formula; symmetry; case; functional; result; experiment
niobium(III) oxide; C2/c; -; r²SCAN; "shear modulus μ 114 GPa; Young's modulus 294 GPa"; -
Ba3In2O5F2; I4/mmm; -; the study of doping limits (r2SCAN, against HSE06's band edges); n-type dopability limit below the conduction-band minimum (CBM) 0.98 eV; -
LaIn4; Imma; -; r²SCAN; volume 26.7 A^3/atom; -
MnFeB2; Pmc2_1; -; r²SCAN; calculated E_g 0.00 eV; -
AgH2As3O9; P-1; -; r2SCAN+rVV10; volume 11.5 A^3/atom; volume 11.83 Å³/atom (293 K, diffraction)
Ag8V7MoF48; P-1; -; r²SCAN; K_0 17 GPa; -
Y2HfN3; P-3m1; -; r²SCAN; K_0 205 GPa; -
Cd(VO)2(PO4)2; P2_1/c; -; r2SCAN+U; E_form -2.39 eV/atom; -
TiNbTc2; Fm-3m; (2 2 1) surface plane; r²SCAN; γ_surf 3.10 J m⁻²; -
ZnZr8N4; I4/m; (1 1 0) surface plane; GGA-PBEsol; WF 3.65 eV; -
Ba2ZnSn3; Fmmm; -; r²SCAN; net magnetic moment μ 0.00 Bohr magnetons per atom; -
Fe7Co4Ga; C2/m; (1 1 -1) surface plane; r²SCAN; γ_surf 2.48 J m⁻²; -
Bi4O4Se3; P4/mmm; -; r2SCAN+rVV10; "calculated density 8.83 g cm⁻³; energy relative to competing phases 30 meV per atom; energy of cohesion 3.68 eV/atom"; -
Mg3HgS4; P-43m; -; derived from HSE06, and from the study of self-trapping (r2SCAN+rVV10, with the carrier's self-interaction removed), with any spin-orbit correction; calculated band gap (including any spin-orbit correction) minus the self-trapped hole level depth 1.91 eV; -
beta-NaFeO2-type magnesium silicon nitride; -; -; r2SCAN+rVV10; "ε_STH − ε_VBM 0.72 eV; hole self-trapping energy 0.11 eV"; -
zinc blende aluminum arsenide; F-43m; (1 1 0) surface plane; the study of adsorption in HSE06 (starting from r2SCAN's structures); energy of hydrogen adsorption with the Heyd–Scuseria–Ernzerhof (HSE06) functional 0.73 eV; -
cristobalite-type phosphorus oxynitride; I2_12_12_1; (0 1 1) surface plane, atoms: as cut; r²SCAN; "ionisation potential from a semi-local functional 7.93 eV; electron affinity χ from a semilocal functional 2.12 eV"; -
BaNb2O6; Pbam; -; HSE06; "electron complexity factor (HSE06) 1.7; minimum eigenvalue of the electron effective mass tensor at the HSE06 level 0.49 m_0; m_e* (HSE06, heaviest direction) 4.22 m_0; smallest HSE06-calculated vertical energy difference between the electron band and the next band near the CB edge 0.05 eV; assured electron Fermi-surface complexity factor N_v*K* at the HSE06 level 1.7; assured DOS mass m_d* for electrons from HSE06 1.66 m_0"; -
Ba3Ti2O7; Fmm2; -; r²SCAN; K_0 101 GPa; -
SrPd2Pt3; P6/mmm; (20-21) surface; GGA-PBEsol; WF 4.29 eV; -
KAg2SbS4; I-42m; -; r2SCAN+rVV10; volume 24.6 A^3/atom; volume 25.01 Å³/atom (diffraction)
Pd5SnSi; P4/mmm; -; r²SCAN; E_form -0.61 eV/atom; -
germanium disulfide; I-42d; (1 1 0) surface plane; the study of adsorption in HSE06 (starting from r2SCAN's structures); CO adsorption energy (HSE06) -0.13 eV; -
Pt3Sn2Sb; Cmcm; -; r²SCAN; calculated E_g 0.00 eV; -